{"compound": "NbPt2", "space_group": "P6/mmm", "system": "at 12 GPa", "method": "vdW-DF-cx", "lowest ω_opt(Γ) (< 0 if imaginary) [cm^-1]": 44.84}
{"compound": "α-germanium monotelluride", "experiment": "thermal conductivity = 8 W/(m K) (rhombohedral, 300 K, total, p-type with high carrier concentration), thermal conductivity = 3 W/(m K) (1e+21 carriers per cm³, 300 K, lattice part, pristine, p-type), thermal conductivity = 1.75 W/(m K) (polycrystal, 295 K, less the electrons' part, laser flash)", "method": "DFT-PBEsol", "lowest ω_opt(Γ) (< 0 if imaginary) [cm^-1]": 79.66, "average lattice thermal conductivity at 300 K [W/(m K)]": 3.997, "κ_L (⊥ c, 300 K) [W/(m K)]": 4.356, "κ_L,c(300 K) [W/(m K)]": 3.278, "mean κ_lat of the monoisotopic crystal at T = 300 K [W/(m K)]": 4.087}